First-principles data

Calculations on AlMg4O48RbSi16V4 [P-1] with r2SCAN yield a calculated minimum direct band gap of 2.61 eV.

With HSE06, we obtain for Ag2Te [I4_132] a calculated minimum direct band gap of 0.69 eV.

Calculations on Ac3CdNaO6 [R3m] with HSE06 yield a calculated minimum direct band gap of 2.96 eV.

Calculations on β-NOTa with HSE06 yield a calculated minimum direct band gap of 3.38 eV. When NOTa (P21/c) is measured, the smallest direct gap is 2.67 eV (powder, optical).

With HSE06, we obtain for Dy5O12Os2 [C2/m] (remark: 4f levels left out) a calculated minimum direct band gap of 1.41 eV.

Calculations on Au3O6Sc2Y [P6_3/mcm] with HSE06 yield a calculated minimum direct band gap of 3.19 eV, a calculated band gap in the presence of spin-orbit coupling of 2.93 eV, a crystallographic density Dx of 8.17 g/cc and an E_compound − E_competing phases of 35 meV atom⁻¹.

With r2SCAN, we obtain for O8P2V3 [P2_1/c] a calculated minimum direct band gap of 2.38 eV.

Calculations on AsLiNa2 [P6_3/mmc] with HSE06 yield a calculated minimum direct band gap of 1.12 eV, a calculated band gap in the presence of spin-orbit coupling of 1.03 eV, a crystallographic density Dx of 2.46 g/cc and an E_compound − E_competing phases of 1 meV atom⁻¹.

Calculations on alpha-Cr2O3 with HSE06 yield a calculated minimum direct band gap of 4.56 eV. As measured, Cr2O3 (corundum, R-3c) has a smallest direct gap of 3.2 eV (film, 300 K, UV-Vis-IR absorption).

With PBEsol, we obtain for orthorhombic CeO3Sr a calculated minimum direct band gap of 2.33 eV.

Calculations on 2H-AgAlO2 with HSE06 yield a calculated minimum direct band gap of 4.09 eV.

With HSE06, we obtain for Al8Sb2Te9 [P2_1] a calculated minimum direct band gap of 1.98 eV and a calculated band gap in the presence of spin-orbit coupling of 1.65 eV.

With r2SCANh, we obtain for Ge4Se3Te [R3m] a calculated minimum direct band gap of 0.94 eV, a crystallographic density Dx of 5.11 g/cc and an E_compound − E_competing phases of 93 meV atom⁻¹.

Calculations on YMnFeO4 [Pnma] with r2SCAN yield a calculated minimum direct band gap of 0.84 eV.

Calculations on CsGaSeTe [C2/c] with HSE06 yield a calculated minimum direct band gap of 2.84 eV and a calculated band gap in the presence of spin-orbit coupling of 2.60 eV.

Calculations on Ca3O6W [R3] with HSE06 yield a calculated minimum direct band gap of 5.16 eV, a crystallographic density Dx of 4.98 g/cc and an E_compound − E_competing phases of 37 meV atom⁻¹.

With r2SCAN+U, we obtain for 2H-AlCuO2 [P6_3/mmc] a calculated minimum direct band gap of 3.43 eV.

Calculations on Al3Ca2GaO8 [Pm] with HSE06 yield a calculated minimum direct band gap of 6.21 eV.

Calculations on La3O7Pa [Cmcm] with HSE06 yield a calculated minimum direct band gap of 4.59 eV, a crystallographic density Dx of 7.05 g/cc and an E_compound − E_competing phases of 55 meV atom⁻¹.

Calculations on Ba2TiO4 [P21/c] with HSE06 yield a calculated minimum direct band gap of 5.87 eV.

Calculations on Co2N4Sr5 [P4/ncc] with HSE06 yield a calculated minimum direct band gap of 1.45 eV.

Calculations on Ga2LiNaTe5Zn [P2_12_12_1] with HSE06 yield a calculated minimum direct band gap of 2.03 eV.

With HSE06, we obtain for ZnRe2N4 [P63/mmc] a calculated minimum direct band gap of 2.59 eV and a calculated band gap in the presence of spin-orbit coupling of 0.81 eV.

With HSE06, we obtain for AsOSmZn [R-3m] (remark: 4f levels left out) a calculated minimum direct band gap of 1.25 eV and a calculated band gap in the presence of spin-orbit coupling of 1.03 eV. When AsOSmZn (P4/nmm) is measured, the band gap is 1.9 eV (optical).